r²SCAN gives monoclinic Ta2CoSi2 in C2/m a D(E) averaged from about 0.4 eV below to about 0.4 eV above E_F of 0.479 states/eV per atom. TASK predicts that the (010) surface of Ga2Al3P3Sb2 in Imm2 (10.1 Å film) has an ionization potential (IP) of 4.93 eV. In experiments on Ag3In (Pm-3m), the volume is 17.79 Å³/atom (diffraction). r²SCAN+D3(BJ)+SOC gives hexagonal Ag3In in P63/mmc a cell volume per atom of 17.9 Å³ per atom. LDA predicts that a neutral aluminum vacancy (V_Al) (14-fold site) in orthorhombic CoNi2Cu3Al6 in Cmmm (periodic cell with 24 atoms) has a D(E) averaged from about 0.4 eV below to about 0.4 eV above E_F of 0.403 states/eV per atom, a net spin magnetisation per cell of 0.002 μB and a maximum spin magnetic moment on a single atom of 0.001 μB. HSE06 gives Cd5PbS6 in C2/m an avg. distance from Pb to its 6 NNs of 2.894 Å and an avg. distance from Cd to its 6 NNs of 2.748 Å. r²SCAN predicts that rhombohedral Sc4CoPd2Zn in R-3m has a D(E) averaged from about 0.4 eV below to about 0.4 eV above E_F of 0.600 states/eV per atom. vdW-DF gives the (311) face of L12 MnNi3 in Pm-3m (6.3 Å slab) a WF of 4.05 eV. r²SCAN gives a neutral In-on-Ag antisite in Au2AgIn2Sn in P-4m2 (24-atom cell) (remark: doubtful) a D(E) averaged from about 0.4 eV below to about 0.4 eV above E_F of 0.316 states/eV per atom. PBEsol predicts that a neutral thallium vacancy (V_Tl) in monoclinic NaTlCdTe2 in C2/m (vs. pure elements, 30 atoms/cell) has a formation enthalpy of 1.12 eV. HSE06 gives the (110) surface of CuPtSb in F-43m (12.9 Å film) a WF of 4.81 eV. SevenNet-0 (machine-learned potential) predicts that monoclinic Ba2CuAg3O4 in C2/m has a formation energy from the elements of -1.23 eV atom⁻¹. PET-OMat-S (machine-learned potential) gives HgIn2PbCl4 in C2/m a cell volume per atom of 32.4 Å³ per atom. HSEsol gives Ba2SnTeS6 in Pmn21 (remark: doubtful: the result may have an error that comes from the set-up or the analysis) an optical reflectance for 589 nm light of 34.10 %, a n(589 nm) of 3.606, an Im(ñ) at 589 nm of 0.821, a n(193 nm) of 1.869 and an Im(ñ) at 193 nm of 2.184. MACE-MPA-0 (machine-learned potential) gives a neutral Si vacancy in PdNi3GeSi3 in R3 (32-atom cell, from the pure elements) a formation enthalpy of -0.16 eV. r²SCAN predicts that neutral germanium on the phosphorus site (Ge_P) in tetragonal YFe2GeP in I4mm (periodic cell with 25 atoms) has an average displacement of first-nearest-neighbor atoms away from the defect site of 0.078 Å and a greatest distance moved by any host atom of 0.079 Å. r²SCAN gives Pb8STe7 in P-1 a computed max. energy gap near E_F of 0.941 eV and a computed gap between the highest occupied and lowest unoccupied levels of 0.941 eV.